Simulation summary

Formula	Space group	System	Method	Remark	Result	observed
Mg2SiO4	Fd-3m, #227	substitutional molybdenum on the silicon site, sublattice concentration 1/8	DFT-HSE06	doubtful	computed widest gap near the Fermi level 3.622 eV	undoped Mg2SiO4 (Pnma): optical gap 8.4 eV (optical absorption and reflectivity)
stannite Cu2CdSiTe4	I-42m	-	DFT-HSE06	-	computed widest gap near the Fermi level 1.233 eV; computed gap between filled and empty levels 1.233 eV	-
MoInF6	R-3, #148	substitutional tungsten on the molybdenum site, sublattice concentration 1/4	DFT-HSE06	-	computed widest gap near the Fermi level 2.240 eV; computed gap between filled and empty levels 2.240 eV; net spin moment of the cell 6 μB; largest spin moment on one atom 2.018 μB	-
Rb4Au2SbBi	Amm2, #38	substitutional manganese on the gold site, sublattice concentration 1/8	RS-DDH	doubtful	computed widest gap near the Fermi level 0.701 eV	-
Sn3Br2I4	P-3m1, #164	neutral lithium interstitial, 36 atoms per supercell	DFT-HSE06	-	computed widest gap near the Fermi level 2.241 eV; computed gap between filled and empty levels 0.000 eV	-
Cd5ZnS5Se	Cm, #8	substitutional arsenic on the sulfur site (site 1 of 5), dopant: As, 10%	DFT-HSE06	-	computed widest gap near the Fermi level 1.031 eV; computed gap between filled and empty levels 0.000 eV; net spin moment of the cell 1 μB; largest spin moment on one atom 0.328 μB	-
Al5Sb3Te3	Pmm2, #25	-	DFT-HSE06	-	computed widest gap near the Fermi level 1.469 eV; computed gap between filled and empty levels 1.469 eV	-
Li2NiO3	C2/m, #12	-	DFT-r2SCAN	-	computed widest gap near the Fermi level 1.518 eV; computed gap between filled and empty levels 1.518 eV	-